We ran DFT (r2SCAN) on ordered Pd₅AuSe₀.₅S₀.₅ [I4/mmm] (+2% strain along [001], no Poisson relaxation) (remark: doubtful: two programs disagree under PBEsol) and found that its strain energy per atom is 3.788 meV per atom.
We ran DFT (PBEsol) on SnTl₂I₆ [Fm3̄m] and found that its V/N is 38.3 Å^3/atom.
We ran DFT (PBEsol) on Y4RuNi3 [I4/mmm] (+0.75% biaxial strain in the (001) plane) and found that its calculated bandgap is 0.00 eV.
When C₈H₆S₂ [P2₁/c] is calculated with PBEsol+D3(BJ), the average electron effective mass is 2.93 m_e.
We ran optPBE-vdW on Pd₇Ge [Fm3̄m] and found that its ΔH_f is -0.18 eV atom⁻¹.
We ran r2SCAN+D3(BJ) on Ta₅S₈ [C2/m] ((100) plane strained biaxially by +2.4%) and found that its longest center-to-vertex distance in the S coordination polyhedron is 2.545 Å and its ε_zz (z normal to the (100) plane) is -1.351 %.
When CeNiAs2 [P4/nmm] is calculated with PET-OMat-S (machine-learned potential) (remark: without LO-TO splitting), the ω_max(Γ) is 227 cm⁻¹.
When Nb₂SbO₇F [Cmmm] ((001) plane strained biaxially by -1.5%) is calculated with hybrid DFT (HSE06), the V/N is 11.5 Å^3/atom.
We ran DFT (PBEsol) on Zr4Rh4Sb3As [P-43m] and found that its direction-averaged hole mass m_h (harmonic mean) is 0.419 m_e, its Voigt–Reuss–Hill shear modulus is 67.36 GPa, its aggregate Young's modulus Y (VRH) is 176.4 GPa, its elastic stiffness constant C11 is 237.3 GPa and its elastic stiffness constant C12 is 112.3 GPa.
When PdNa₂Cl₆ [R3̄] is calculated with DFT (PBEsol), the calculated minimum direct band gap is 1.449 eV.
We ran MACE-MPA-0 (machine-learned potential) on MgCdY6Zn4 [P4/mmm] and found that its V/N is 24.3 Å^3/atom.
When Ni₈Co₄Fe [C2/m] is calculated with hybrid DFT (HSE06), the N(E) within ~0.4 eV of E_F is 0.339 states/eV per atom, the spin polarization near the Fermi level is -39.57 % and the largest atomic spin magnetic moment is 3.309 μ_B.
When HfZr4Se5Te5 [P3m1] (+3% uniaxial strain along [1-100]) is calculated with r2SCAN+rVV10, the average transverse strain is -0.609 %.
We ran DFT (PBEsol) on Sn₄Cu₂In [R3̄m] and found that its V/N is 22.5 Å^3/atom.
When a sheet of Hf3TiSe8 is calculated with HISS, the calculated bandgap is 1.26 eV.
When Fe₂P₂O₇ [P2₁/c] is calculated with DFT (r2SCAN), the ΔH_f is -2.11 eV atom⁻¹.
We ran DFT (r2SCAN) on Tl2YBiS4 [P2/m] and found that its volumetric mass density is 6.467 g cm⁻³, its average distance from each atom to its closest neighbor is 2.889 Å, its cell length a is 7.076 Å, its b lattice parameter is 4.064 Å, its unit-cell parameter c is 7.813 Å and its β angle of the conventional unit cell is 107.4 °.
We ran DFT (LDA) on Zn₃Pt₅ [Pbam] (in the Pt₅Al₃ lattice) and found that its N(E) within ~0.4 eV of E_F is 0.541 states/eV per atom.
We ran DFT (r2SCAN) on WTeO₆ [R3̄] and found that its V/N is 12.1 Å^3/atom.
When TeAsI [C2/m] is calculated with r2SCAN+D3(BJ), the average electron effective mass is 0.25 m_e.
When L10 FeNi (under uniaxial strain of +0.75% in the [110] direction) is calculated with DFT (r2SCAN), the V/N is 11.2 Å^3/atom. Experimentally, unstrained FeNi (P4/mmm) has a volume of 11.49 Å³/atom (diffraction).
We ran DFT (LDA) on Sr₃Ga₃Ge₂TaO₁₄ [P321] (remark: doubtful: it includes the strain energy of another functional's geometry) and found that its ΔH_f is -2.72 eV atom⁻¹.
When Co2Ni2Cu3 [Imm2] (at 8 GPa) is calculated with vdW-DF2, the N(E) within ~0.2 eV of E_F is 1.030 states/eV per atom, the spin polarization near the Fermi level is -67.13 % and the largest atomic spin magnetic moment is 1.491 μ_B.
When stannite SnCdCu₂Se₄ is calculated with DFT (PBEsol), the ΔH_f is -0.34 eV atom⁻¹.